Calculated properties

| formula | symmetry | system | functional | remark | result | observed |
|---|---|---|---|---|---|---|
| tetragonal ordered PbS0.5Se0.5 | P4/mmm | (110) facet, 8.9 Å film | HSE03 | - | calculated band gap 1.01 eV | bulk PbS0.5Se0.5 (alloy, Fm-3m): band gap = 0.33 eV (300 K) |
| rhombohedral ordered MgS0.5Se0.5 | R-3m | (11-20) facet, 3.8 Å film | RPBE | - | calculated lowest direct bandgap 2.209 eV | - |
| Cd3ZnO4 | Pmmm | - | PBEsol | - | mean atomic volume 12.1 Å^3/atom | - |
| orthorhombic ordered SnS1.5Se0.5 | Imm2 | (110) facet, 15.7 Å film | PW91 | doubtful: it includes the strain energy of another functional's geometry | surface energy σ 0.30 J m-2 | - |
| Ba2SrP2O8 | R-3m | neutral Sr-on-Ba antisite, 26-atom cell | PBE0 | - | calculated maximum gap around the Fermi energy 8.097 eV; calculated energy separation between the highest filled and lowest empty states 8.097 eV | - |
| low-temperature Ni3Sn2 | - | (100) facet, 14.1 Å film | PBEsol | - | WF 4.55 eV | - |
| galena (PbS) | Fm-3m | (110) surface, 18.8 Å film | optB86b-vdW | - | ionization potential (IP) 4.32 eV | PbS (Fm-3m): ionisation energy = 5 eV (photoemission threshold) |
| monoclinic InGa2AlP3As | Cm | - | LDA | - | formation energy from the elements -0.36 eV/atom | - |
| CoB | Pnma | (001) surface, 3.9 Å film | PBE | doubtful: it includes the strain energy of another functional's geometry | surface energy σ 3.01 J m-2 | - |
| orthorhombic SrAuAs | Cmcm | substitutional silicon on the arsenic site, under +3% of biaxial strain in the (10-10) plane (on the ordered crystal's own axes), 1 in 8 | r²SCAN+D3(BJ) | doubtful | net μ_spin per cell 0.445 μB; highest spin magnetic moment among all atomic sites 0.039 μB | - |
| N-melilite La2Si3N4O3 | - | substitutional boron on the silicon site (next to 4 N), 16.7% B | PBEsol | - | a-axis lattice constant 7.662 angstrom; lattice parameter c 5.108 angstrom; mean dopant–neighbour distance over the 4 closest atoms 1.591 angstrom; volumetric strain based on volume per atom -2.562 % | - |
| Mo6C5 | C2/m | (110) surface, 8.8 Å film | LDA | - | WF 4.13 eV | - |
| Ag | Fm-3m | Pd substituting for Ag, 1 in 27 | revPBE | doubtful: the k-mesh, or the interpolation on it, may be too coarse | near-Fermi-level density of states (DOS, window half-width ≈ 0.4 eV) 0.331 states/eV per atom | - |
| orthorhombic CoAgIr | Imm2 | (100) facet, 6.7 Å film | PBEsol | doubtful | spin polarization P close to the Fermi level -49.67 % | - |
| Al6Te3Se2S | - | 2D sheet | MACE-MPA-0 (machine-learned potential) | doubtful: the cell and its end members may not have kept one structure | E_mix (reference: Al2TeSe and Al2TeS sheets of the same type) -2.826 meV per atom | - |
| WC-type NbN | P-6m2 | (11-20) surface, 11.8 Å film | PBE | - | average nearest-neighbour interatomic distance 2.177 angstrom; slab thickness between the outermost nuclei 10.16 angstrom; minimum atomic pair distance r_min 2.056 angstrom | - |